Simulation summary

When AuInSe2 in I4/mcm is calculated with PET-OMAD-S (machine-learned potential), the average volume per atom is 21.7 A^3/atom.

When lanthanum dititanate in Cmc2$_{1}$ is calculated with DFT (PBE), the average electron effective mass is 1.97 m_e.

We ran WC on BaGaGeH in P3m1 (remark: without LO-TO splitting) and found that its highest Γ-point phonon frequency is 1141 cm^-1.

When InB5N6 in P3m1 is calculated with rev-vdW-DF2, the average DOS within approximately ±0.4 eV of the Fermi level is 0.139 states/eV per atom.

When bulk Janus 3R-MoSSe ((0001) in-plane biaxial strain of -2%) is calculated with PBE+D3(BJ) (remark: without LO-TO splitting), the highest Γ-point phonon frequency is 445 cm^-1. Experiment gives MoSSe (P3m1) a highest zone-centre phonon of 442 cm⁻¹ (film, 1 layer, 10 K, Raman).

We ran MACE-MPA-0 (machine-learned potential) on Ti$_{2}$HfCN$_{2}$ in I4/mmm and found that its C44 is 155.1 GPa, its polycrystalline Poisson's ratio ν (Hill average) is 0.226, its longitudinal acoustic velocity (polycrystalline average) is 7.891 km/s, its polycrystalline shear wave velocity is 4.697 km/s and its θ$_{D}$ from the mean sound velocity is 705.3 K.

When BiGa$_{2}$N$_{3}$ in P3m1 is calculated with DFT (LDA), the average volume per atom is 13.4 A^3/atom.

When Ga$_{3}$PAs$_{2}$ in Cm (uniaxial strain ε = +2% along [010]) is calculated with GFN1-xTB (tight binding), the average volume per atom is 23.7 A^3/atom.

When MgMnFeO$_{4}$ in Pmn2$_{1}$ is calculated with PBE+U, the total magnetic moment per atom is 0.00 μ_B/atom.

When hexagonal barium titanate ([0001], [1$\bar{1}$00] shear strain component = +6.75%) is calculated with DFT (PBE), the mean nearest-neighbour (NN) spacing is 2.109 Å, the minimum first-shell distance around Ba is 2.706 Å and the distance from Ba to its farthest first-shell neighbor is 3.079 Å.

When InAl3O6 in R3 is calculated with DFT (PBEsol), the average volume per atom is 9.5 A^3/atom.

When a free-standing 2D crystal of ZrSn$_{3}$S$_{8}$ (biaxial in-plane strain ε = -1.2%) is calculated with DFT (LDA), the E$_{vac}$ − E$_{VBM}$ is 6.72 eV.

We ran DFT (PBE) on BaAg$_{4}$PSb in R3m (remark: doubtful: it includes the strain energy of another functional's geometry) and found that its ΔH$_{f}$ is -0.28 eV atom⁻¹.

We ran DFT (r2SCAN) on CsLuTi$_{2}$O$_{6}$ in Amm2 and found that its average electron effective mass is 1.60 m_e.

We ran DFT (PBEsol) on ZrTiSi$_{2}$ in P2$_{1}$/m (remark: doubtful: it includes the strain energy of another functional's geometry) and found that its ΔH$_{f}$ is -0.90 eV atom⁻¹.

We ran HSE06@PBE on 4H-silicon carbide ((10$\bar{1}$0) in-plane biaxial strain of -1%) and found that its calculated bandgap is 3.15 eV. Measurements on unstrained SiC (4H, P63mc) find a band gap of 3.2 eV (298 K).

We ran vdW-DF-C09 on Ba2ZrRuO6 in P4/mmm and found that its total magnetic moment per atom is 0.03 μ_B/atom.

We ran DFT (PBE) on Sc$_{5}$InN$_{6}$ in C2/m and found that its average electron effective mass is 0.42 m_e.

We ran SevenNet-0 (machine-learned potential) on SnGe in P6$_{3}$mc and found that its average volume per atom is 30.0 A^3/atom.

We ran PET-OMAD-S (machine-learned potential) on BaHfInSi$_{2}$ in Cmmm and found that its lowest Γ-point phonon frequency excluding acoustic modes (imaginary reported as negative) is 27.22 cm^-1.

When nitinol in R$\bar{3}$m (at a pressure of 9 GPa) is calculated with TPSS, the average DOS within approximately ±0.2 eV of the Fermi level is 1.151 states/eV per atom, the average electron speed at the Fermi level is 3.059 10⁵ m/s and the relative enthalpy ΔH (vs. CsCl-type) is 267.1 meV per atom.

When MgZnSe$_{2}$ in R3m ((0001) in-plane biaxial strain of +0.75%) is calculated with HSE06@PBE, the calculated bandgap is 2.71 eV.

We ran DFT (PBEsol) on InGaN$_{2}$ in Pmn2$_{1}$ and found that its calculated lowest direct bandgap is 0.299 eV. In experiments on In0.5Ga0.5N (alloy, wurtzite, P63mc), the band gap is 1.75 eV (film, 295 K, optical absorption).

When Ga$_{3}$AlN$_{4}$ in Amm2 is calculated with DFT (r2SCAN), the average volume per atom is 11.2 A^3/atom.

We ran DFT (PBEsol) on Ga$_{3}$Al$_{4}$P$_{2}$As$_{5}$ in Cm ((010) in-plane biaxial strain of -2%) and found that its average volume per atom is 21.5 A^3/atom.

When ZrNbF6 in Fm-3m is calculated with DFT (LDA), the average DOS within approximately ±0.2 eV of the Fermi level is 0.892 states/eV per atom.

We ran GW (G0W0@PBE) on Rb$_{2}$ClBr in P4/mmm ((001) in-plane biaxial strain of -1.5%) and found that its calculated bandgap is 6.46 eV.

We ran EAM (force field) on CoFe in Pm$\bar{3}$m (uniaxial strain ε = -2% along [111]) and found that its strain energy E$_{s}$ is 4.892 meV per atom and its uniaxial stress σ (positive in tension) is -7.132 GPa.

We ran SCAN on TaWO$_{4}$ in Pmmm (remark: doubtful: the average over energy may be far from the value at the Fermi level itself, and can even change the other way) and found that its average DOS within approximately ±0.4 eV of the Fermi level is 0.364 states/eV per atom.

We ran PBE0@PBE on a free-standing 2D crystal of PbSnO$_{2}$ (biaxial in-plane strain ε = +2%) and found that its calculated lowest direct bandgap is 3.936 eV.

When Pb$_{2}$SSe in P4/mmm (uniaxial strain ε = +1% along [001]) is calculated with BLYP, the strain energy E$_{s}$ is 0.832 meV per atom and the uniaxial stress σ (positive in tension) is 0.894 GPa.

When Zn$_{2}$SnGeO$_{6}$ in R3 is calculated with HSE06@PBE, the calculated lowest direct bandgap is 3.253 eV.